DFT results

formula, space group, case, theory, computed E_g [eV], experimental value
Na2LiTe3, Cmcm, -, r²SCAN, 0.0, -
MgCu2, I4/mmm, -, vdW-DF-C09, 0.0, "MgCu2 (Fd-3m): band gap = 0 eV (a metal, no gap)"
Rb2PtI6, Fm-3m, -1.5% isotropic strain within the (001) plane, HSE06, 1.1, unstrained Rb2PtI6 (Fm-3m): band gap = 1.33 eV (powder)
AuAg4, Ccce, constrained to the AuSn4 lattice, LAK, 0.0, -
LiMg2Ga, Fm-3m, -, PBE+D3(BJ), 0.0, -
ScAl3O6, R3, -, HSE03, 6.9, -
ordered InP0.375As0.625, Pm, -, WC, 0.0, -
NiTi, I4/mmm, -, PBEsol, 0.0, "NiTi (phase not stated): band gap = 0 eV (metallic, no gap)"
rock salt ScN, Fm-3m, -, MS2, 0.3, band gap = 0.9 eV
Sc4Al3N7, R-3m, +1% isotropic strain within the (0001) plane, r²SCAN, 0.8, -
α-Ti, P63/mmc, +5.4% shear strain between [0001] and [1-100], revPBE, 0.0, "unstrained Ti (P63/mmc): band gap = 0 eV (a metal, no gap)"
ordered CdS0.25Se0.25Te0.5, P3m1, uniaxially strained by +1% along [0001], r²SCAN, 0.5, -